{"formula": "cubic GaV4S8", "sg": "F-43m, cubic", "case": "+1.5% (001) biaxial strain", "xc": "DFT-r2SCAN", "calculated energy band gap [eV]": 0.00, "measured": "unstrained GaV4S8 (cubic lacunar spinel, F-43m): band gap = 0.26 eV (single crystal, 300 K, infrared reflectivity)"}
{"formula": "monoclinic ScOF", "case": "+2% equibiaxial strain in (001), other strain components zero", "xc": "DFT-PBEsol", "calculated energy band gap [eV]": 4.42}
{"formula": "Sn2HfSe5S", "sg": "Cm", "case": "on the lattice of Sn2PtSe5S", "xc": "HSEsol", "calculated energy band gap [eV]": 0.75}
{"formula": "monoclinic Ti3Hf3S2Se10", "sg": "Cm, monoclinic", "case": "in the unit cell of Hf3Zr3S2Se10", "xc": "HSE06+D3(BJ)", "calculated energy band gap [eV]": 0.88}
{"formula": "monoclinic SnK2SeTe", "sg": "P2_1/m, monoclinic", "case": "uniaxial strain ∥ [010]: +2.25%", "xc": "DFT-HSE06", "calculated energy band gap [eV]": 1.22}
{"formula": "monoclinic SnMg2O4", "sg": "C2/m, monoclinic", "case": "uniaxial strain ∥ [100]: -0.75%", "xc": "DFT-HSE06", "calculated energy band gap [eV]": 4.14}
{"formula": "TaMoNiAl", "sg": "F-43m", "xc": "rMS-RPBEl", "calculated energy band gap [eV]": 0.00}
{"formula": "KRbSe2O8F2", "sg": "P1", "case": "-2% biaxial strain in the (010) plane", "xc": "HSEsol", "calculated energy band gap [eV]": 5.18}
{"formula": "trigonal HgCd5S5Te", "sg": "P3m1, trigonal", "case": "pressurized to 4 GPa", "xc": "DFT-HSE06", "calculated energy band gap [eV]": 0.46}
{"formula": "orthorhombic SnCa2O4", "sg": "Pnma, orthorhombic", "xc": "DFT-PBEsol", "calculated energy band gap [eV]": 2.43, "measured": "SnCa2O4 (Pbam): band gap = 5.05 eV"}
{"formula": "orthorhombic Co2S", "sg": "Cmcm, orthorhombic", "xc": "v2-sregTM", "calculated energy band gap [eV]": 0.00}
{"formula": "monoclinic Ti2ZrHfTe8", "sg": "P2/m, monoclinic", "case": "uniaxial strain ∥ [100]: -1.5%", "xc": "HSE06+D3(BJ)", "calculated energy band gap [eV]": 0.00}
{"formula": "PbC2O4", "sg": "C2/c", "case": "-0.8% biaxial strain in the (010) plane", "xc": "rev-vdW-DF2", "calculated energy band gap [eV]": 2.73}
{"formula": "CrSi2-type Al2W", "case": "pressurized to 6 GPa", "xc": "DFT-HSE06", "calculated energy band gap [eV]": 0.00}
{"formula": "trigonal Na2TeF6", "sg": "P-31c, trigonal", "xc": "DFT-HSE06", "calculated energy band gap [eV]": 5.04}
{"formula": "orthorhombic In2O2ClBr", "sg": "Pmm2, orthorhombic", "xc": "GW (G0W0 from HSE06)", "calculated energy band gap [eV]": 4.52}